Ti3Ga (space group #221) was studied in r²SCAN (remark: doubtful), where its mean carrier speed at the Fermi energy equals 2.099 10⁵ m/s.
Within PET-OMat-S (machine-learned potential), NiPtAl2 (space group #123) (remark: without LO-TO splitting) is found to have a top zone-centre optical mode of 331 cm^-1.
NbPdGe (space group P-62m) was studied in LDA (VWN), where its average DOS within approximately ±0.2 eV of the Fermi level equals 0.840 states/eV per atom.
Sc3ZnAl2 (space group #123) (ε_biax = -1.5% in the (110) plane) was studied in MACE-MPA-0 (machine-learned potential), where its lowest optical-branch frequency at the BZ center (negative for an imaginary mode) equals 115.2 cm^-1.
MgZn5TeSSe4 (space group Cm) was studied in r2SCAN+D3(BJ), where its reciprocal of the direction-averaged inverse hole effective mass equals 0.480 m_e.
BaPdTe2O6 (space group C2/c) was studied in MACE-MPA-0 (machine-learned potential), where its bulk modulus B equals 44 GPa.
Within r²SCAN, Ba3V2O8 (space group R-3m) (-0.5% biaxial strain in the (0001) plane) is found to have a V/N of 15.8 A^3/atom. When unstrained Ba3V2O8 (R-3m) is measured, the volume is 15.88 Å³/atom (diffraction).
Within PBEsol+D3(BJ), vacancy-ordered double perovskite rubidium hexabromotellurate (lattice fixed to that of Cs2TeBr6) is found to have a reciprocal of the direction-averaged inverse hole effective mass of 1.174 m_e.
Within HSE, LaPd2 (space group #227) is found to have a lowest optical-branch frequency at the BZ center (negative for an imaginary mode) of 32.69 cm^-1.
HfTi2SiC4 (space group P3m1) (+1.6% biaxial strain in the (0001) plane, other dimensions held) was studied in r2SCAN+D3(BJ)-ATM (remark: doubtful), where its mean electronic dielectric constant ε_∞ equals 13.94 and its mean long-wavelength refractive index equals 3.733.
ordered Cd0.5Hg0.5O (space group #194) was studied in r2SCANh, where its calculated energy gap equals 1.74 eV.
Within r²SCAN, Ba2LuAgO4 (space group P4/mmm) (on the lattice of Ba2ScAgO4) is found to have a calculated direct gap E_g,dir of 1.546 eV.
PdSn2 (space group #225) was studied in HSE, where its V/N equals 22.5 A^3/atom. When PdSn2 (I41/acd) is measured, the volume is 21.37 Å³/atom (diffraction).
CaAuPdGe2 (space group #119) was studied in PET-OMat-S (machine-learned potential) (remark: without LO-TO splitting), where its top zone-centre optical mode equals 231 cm^-1.
Li2IrSb (space group F-43m) was studied in HSE, where its calculated energy gap equals 0.00 eV.
Within LDA, CuPt-ordered GaP0.5As0.5 (ε_biax = +0.5% in the (0001) plane) is found to have a calculated direct gap E_g,dir of 0.786 eV. Experimentally, GaP0.5As0.5 (alloy, F-43m) has a smallest direct gap of 2.04 eV (polycrystal, 1e+17 carriers per cm³, 300 K, electroreflectance).